Simulation summary

Within r²SCAN+U, α-MnO2 is found to have a largest atom-resolved magnetic moment of 2.59 μ_B, a magnetisation μ0M of 0.00 T and a lowest energy among non-FM spin configurations, referenced to FM of -21 meV per magnetic atom. Experimentally, MnO2 (rutile, P42/mnm) has an ordered moment of 2.34 μB (for Mn, neutron scattering).
Ag2F3 (space group R-3c) was studied in r2SCAN meta-GGA, where its largest atom-resolved magnetic moment equals 0.32 μ_B, its magnetisation μ0M equals 0.15 T, its abs((N_↑ − N_↓)/(N_↑ + N_↓)) at EF equals 100 % and its lowest energy among non-FM spin configurations, referenced to FM equals 19 meV per magnetic atom.
Co2O6Sr3 (space group R-3c) was studied in HSE06 hybrid DFT (remark: the magnetic order is undecided), where its largest atom-resolved magnetic moment equals 3.03 μ_B, its magnetisation μ0M equals 0.00 T and its lowest energy among non-FM spin configurations, referenced to FM equals 0.0 meV per magnetic atom. When it is measured, the saturation moment per atom is 0.4091 μB (powder, in a saturating field, SQUID magnetometry).
Within r2SCAN meta-GGA, Ho6Mn23 (space group Fm-3m) (remark: 4f moments left out) is found to have a largest atom-resolved magnetic moment of 3.82 μ_B, a magnetisation μ0M of 0.79 T and an abs((N_↑ − N_↓)/(N_↑ + N_↓)) at EF of 81 %. As measured, Ho6Mn23 (Fm-3m) has a saturation moment per atom of 1.91 μB.